| formula | space group | system | method | remark | result | measured |
|---|---|---|---|---|---|---|
| YFe3 | R-3m | +2% biaxial strain in the (0001) plane, other dimensions held | GGA-PBEsol | - | DOS near E_F (about ±0.4 eV) 1.038 states/eV per atom; spin polarization near E_F -12.07 %; maximum atom-resolved spin moment 2.054 μB; E(ε) − E(0) 9.739 meV per atom; avg. in-plane stress (+ = tension) 5.074 GPa | unstrained YFe3 (R-3m): ordered moment = 1.77 μB (polycrystal, for Fe, 2 K, mean over Fe sites) |
| Ga₄AlSb₅ | I4̄m2, no. 119 | - | rSCAN | doubtful: it includes the strain energy of another functional's geometry | enthalpy of formation -0.23 eV/atom | - |
| CoPt₃Ni₂ | C2/m, no. 12 | +1.5% biaxial strain parallel to (001) | SevenNet-l3i5 (machine-learned potential) | - | E(ε) − E(0) 3.997 meV per atom; avg. in-plane stress (+ = tension) 3.032 GPa | - |
| Zn₃InGaO₆ | R3m, no. 160 | +3% axial strain in the [0001] direction | GGA-PBE | - | average volume per atom 12.5 A^3/atom | - |